First-principles data

Ba3Sr3As2PBr3 (Cm) by r²SCAN => volume per atom 35.6 Å³ per atom
ordered GeSe0.75S0.25 (No. 8) by BEEF-vdW => volume per atom 31.1 Å³ per atom
AsMgScY2 (No. 123) by SCAN+rVV10 => volume per atom 29.6 Å³ per atom
Cu3GaZr2 (No. 166) by r²SCAN+D3(BJ)-ATM => volume per atom 15.4 Å³ per atom
ordered Zn0.5Hg0.5Te (No. 156), -3% biaxial strain in the (11-20) plane by WC => volume per atom 31.1 Å³ per atom
vulcanite CuTe (Pmmn) by r²SCAN+D3(BJ) => volume per atom 22.4 Å³ per atom [experiment: volume = 21.37 Å³/atom (diffraction)]
Sr2MnSeO6 (I4/m) by vdW-DF2 (remark: not the ground state) => volume per atom 12.9 Å³ per atom
Fr2SSe2 (No. 36) by r²SCAN => volume per atom 40.8 Å³ per atom
Heusler-type trimanganese silicide, -2.4% uniaxial strain along [001] by r²SCAN (remark: doubtful) => volume per atom 10.7 Å³ per atom [experiment: unstrained Mn3Si (Fm-3m): volume = 11.67 Å³/atom (diffraction)]
Ce2Rh (No. 166) by SevenNet-0 (machine-learned potential) (remark: doubtful: it relaxed to a cell whose proportions differ from the given one's by over 8%) => volume per atom 26.6 Å³ per atom
Al2As3B (No. 44) by HSE03 => volume per atom 19.5 Å³ per atom
Ba2O7Ta2 (No. 74) by SevenNet-l3i5 (machine-learned potential) => volume per atom 15.3 Å³ per atom
Hf2MoN3 (No. 71) by PET-OMat-S (machine-learned potential) => volume per atom 11.2 Å³ per atom
Ca3SSe2 (No. 164) by MACE-MPA-0+D3(BJ) (machine-learned potential) => volume per atom 24.5 Å³ per atom
AuCuGa2Te4 (No. 121) by HSE => volume per atom 28.8 Å³ per atom
Al3As2Sb (P3m1) by SCAN+rVV10 => volume per atom 24.8 Å³ per atom